InGaSSe (P3m1) / r2SCAN+D4 (remark: without LO-TO splitting) / highest zone-center phonon frequency 313 cm⁻¹
Ge4N4OS (Cm), -3% (001) biaxial strain / MACE-MPA-0 (machine-learned potential) / volume 14 Å³ per atom
Mn5NiSnGe (Amm2), -1% [001] uniaxial strain / r²SCAN / net magnetic moment 1.9 μB per atom
Sr2FeNiO6 (P4/mmm) / PBE / lattice constant a 3.853 Å / lattice constant c 7.632 Å / density 5.653 g/cm³ / mean distance to the nearest neighbour 2.061 Å / shortest distance from Ni to its first shell of neighbours 1.927 Å / longest distance from Ni to its first shell of neighbours 1.942 Å
SrBaNb2O6 (Fm-3m) / MACE-MPA-0 (machine-learned potential) / longitudinal speed of sound in a polycrystal 6.554 km/s / transverse speed of sound in a polycrystal 3.468 km/s / elastic Debye temperature 479.6 K
Ge3C (P-4m2) / GFN1-xTB (tight binding) / shear modulus (Hill average) 46.71 GPa / Young's modulus (Hill average) 120.5 GPa / elastic constant C11 163.2 GPa / elastic constant C12 57.42 GPa / elastic constant C13 66.85 GPa / elastic constant C33 151.9 GPa
WMo3Te8 (Pmm2), uniaxial ε_[100] = +2%, ε_⊥ = 0 / rev-vdW-DF2 (remark: doubtful) / energy relative to the unstrained cell 3.646 meV/atom
Nb2CN (P4/mmm), -0.5% (001) biaxial strain / LDA / density of states within about 0.2 eV of the Fermi level 0.440 states/eV per atom / mean Fermi velocity 7.751 10⁵ m/s
Pd2CoNiO4 (P2/m), uniaxial ε_[001] = -4.5%, ε_⊥ = 0 / PBEsol / net magnetic moment 0.1 μB per atom
MnFeAuAl (F-43m) / MACE-MPA-0 (machine-learned potential) / bulk modulus 148 GPa
YScTa2O8 (P2), -1% uniaxial strain along [010] / MACE-MPA-0 (machine-learned potential) / energy relative to the unstrained cell 0.455 meV/atom / uniaxial stress, positive in tension -1.145 GPa
TaWSe4 (P-6m2), +1.5% uniaxial strain along [11-20] / PBE+D3(BJ) / lattice constant a 3.363 Å / lattice constant c 12.48 Å / density 9.158 g/cm³ / mean distance to the nearest neighbour 2.560 Å / shortest distance from Ta to its first shell of neighbours 2.577 Å / longest distance from Ta to its first shell of neighbours 2.588 Å [observed: unstrained W0.50Ta0.50Se2 (alloy, CdCl2 type, R-3m): density = 8.999 g/cm³ (powder, X-ray density)]
CrMoN2 (R-3m) / SevenNet-0 (machine-learned potential) (remark: not the ground state) / lowest optical phonon at the zone centre (negative if imaginary) 99.03 cm⁻¹
PdSi (P213), with the lattice vectors of CoSi / MACE-MPA-0 (machine-learned potential) / bulk modulus 551 GPa
LiCuFBr (P3m1) / PBEsol / density 4.048 g/cm³ / mean distance to the nearest neighbour 2.071 Å / lattice constant a 4.097 Å / lattice constant c 4.780 Å / mean distance from the F site to its 4 nearest neighbours 2.217 Å
TiSn3S3Se5 (Pm) / PBE (remark: doubtful: it includes the strain energy of another functional's geometry) / formation energy -0.5 eV per atom
AlSb (Cmcm) / HSEsol / theoretical band gap 0.0 eV [observed: AlSb (zincblende, F-43m): band gap = 1.58 eV (300 K)]
PbSi7C8 (P3m1) / PET-OMat-S (machine-learned potential) (remark: without LO-TO splitting) / highest zone-center phonon frequency 895 cm⁻¹
Ba4Cr3O10 (I4/mmm) / PBE+U / formation energy -2.6 eV per atom
CrB-type NiB, +1.5% [001] uniaxial strain / PBEsol / lowest optical phonon at the zone centre (negative if imaginary) 201.3 cm⁻¹
Ti3Sn (Pm-3m), -0.75% [001] uniaxial strain / SevenNet-l3i5 (machine-learned potential) (remark: without LO-TO splitting) / highest zone-center phonon frequency 188 cm⁻¹
wurtzite CdTe (P63mc), +1.6% biaxial strain in the (0001) plane, other dimensions held / PBEsol / theoretical smallest direct gap 0.646 eV [observed: CdTe (P63mc): band gap = 1.47 eV (film, UV-Vis absorption)]
Mn (P4132) / MEAM (force field) / volume 13 Å³ per atom [observed: Mn (I-43m): volume = 12.20 Å³/atom (diffraction)]
LiZnP (F-43m), +2% biaxial strain parallel to (001), zero out-of-plane strain / mBJ / theoretical smallest direct gap 2.318 eV